First-principles data

Crystal & Space group & System & Theory & Remark & Calculated band gap [eV] & observed \\
\hline
HfZrS2Se2 & C2 & - & GW (G0W0@PBE) & - & 2.81 & - \\
MnFeNi6 & P4/mmm & +1% biaxial strain in the (001) plane & PBEsol & - & 0.00 & - \\
Zn$_{3}$MgO$_{4}$ & I$\bar{4}$2m & -3% (100) biaxial strain & HSE06@PBE & - & 2.99 & Zn3MgO4 (alloy, P63mc): band gap = 3.83 eV (film, optical absorption) \\
tetragonal rutile stannic oxide & - & +2% (001) biaxial strain & HSE06@PBE & - & 2.55 & unstrained SnO2 (P42/mnm): optical gap = 3.63 eV (powder, diffuse reflectance) \\
wurtzite AlSb & P63mc & +0.8% biaxial strain in the (0001) plane & GW (G0W0@PBE) & - & 1.39 & unstrained AlSb (sphalerite, F-43m): band gap = 1.58 eV (300 K, indirect) \\
TiGeSi & Fdd2 & - & r2SCAN+SOC & - & 0.00 & - \\
4H diamond (C) & P63/mmc & - & WC & - & 4.41 & C (phase not stated): band gap = 5.2 eV \\
zinc-blende hafnium mononitride & - & - & PBEsol & - & 0.00 & HfN (Fm-3m): band gap = 0 eV (a metal, no gap) \\
MgSnSiGeN$_{4}$ & Cm & +1% (001) biaxial strain & r²SCAN & - & 1.40 & - \\
GaAlAsN & I2$_{1}$2$_{1}$2$_{1}$ & - & PBEsol & - & 1.05 & - \\
wurtzite InP & P63mc & - & TASK & - & 1.85 & InP (P63mc): band gap = 1.42 eV (nanostructure, 300 K, photoluminescence) \\
Sb$_{2}$SeTe$_{2}$ & C2/m & +1.5% (001) biaxial strain & PBEsol & doubtful: the gap is so narrow that the bands may be crossed or inverted & 0.04 & unstrained Sb2SeTe2 (alloy, R-3m): band gap = 0.42 eV (98 K, FTIR) \\
Zr$_{2}$CN & P4/mmm & +2.4% (001) biaxial strain & PBE & - & 0.00 & - \\
NbRbF$_{3}$ & Pm$\bar{3}$m & at 16 gigapascals & rSCAN & - & 0.00 & - \\
InFe$_{2}$P & P2$_{1}$ & -0.8% (100) biaxial strain & PBEsol & - & 0.00 & - \\
bismuth orthotantalate & Cmc2$_{1}$ & -0.75% uniaxial deformation along [100] & PBE & - & 2.49 & unstrained BiTaO4 (phase not stated): band gap = 2.7 eV \\
Pb$_{3}$Si$_{5}$ & R3m & - & r²SCAN & - & 0.00 & - \\
FeBi$_{2}$LaO$_{6}$ & R3 & at 20 gigapascals & r²SCAN & - & 1.77 & - \\
manganese monosulfide & R$\bar{3}$m & +3% (10$\bar{1}$0) biaxial strain & revPBE & - & 0.72 & - \\
Sn2GeSi3N8 & Pm & +3.6% biaxial strain in the (001) plane & LDA & - & 1.74 & - \\
Al$_{2}$Se$_{2}$ClBr & Pmm2 & - & PBE0 & - & 2.70 & - \\
C15 Cr$_{2}$Nb & Fd$\bar{3}$m & +2% (001) biaxial strain & WC & - & 0.00 & - \\
Au4NCl & I-4m2 & at 8 GPa & r²SCAN & - & 0.00 & - \\
Ti$_{2}$SiN & R$\bar{3}$m & +1.5% (11$\bar{2}$0) biaxial strain & PBE & - & 0.00 & - \\